SevenNet-0 (machine-learned potential) run on ZnN₂O₆ (#205), ε_biax = -1.5% in the (110) plane finished: volume = 12.2 Å³/atom
PET-MAD-S 1.6 (machine-learned potential) run on pyrite-type zinc diselenide finished: volume = 20.8 Å³/atom
DFT (PBE) run on YPdTlO4 (I4mm) finished: volume = 13.5 Å³/atom
SevenNet-l3i5 (machine-learned potential) run on GaScN₂ (#123) finished: volume = 10.8 Å³/atom
DFT (r2SCAN) run on NiSc (Pm-3m), +1.5% biaxial strain in the (001) plane finished: volume = 15.9 Å³/atom [experimental value: unstrained NiSc (Pm-3m): volume = 15.94 Å³/atom (diffraction)]
DFT (LDA) run on Y₂HfSiO₇ (#8) finished: volume = 14.0 Å³/atom
PBE+U run on Gd₄Co₇Ge₆ (#229) finished: volume = 16.2 Å³/atom
PET-MAD-S 1.6 (machine-learned potential) run on Ti₂W₃CN₄ (#156), ε_biax = -0.5% in the (0001) plane finished: volume = 10.0 Å³/atom
DFT (PBE) run on LiCuHBr (#160) finished: volume = 17.2 Å³/atom
MEAM (force field) run on Ni₃Pd (#225) finished: volume = 12.1 Å³/atom
DFT (PBE) run on BaPbTi₂O₆ (#38), ε_biax = +1.5% in the (001) plane finished: volume = 13.4 Å³/atom
r2SCAN+D4 run on Mg₅S₄Se (#160) finished: volume = 23.1 Å³/atom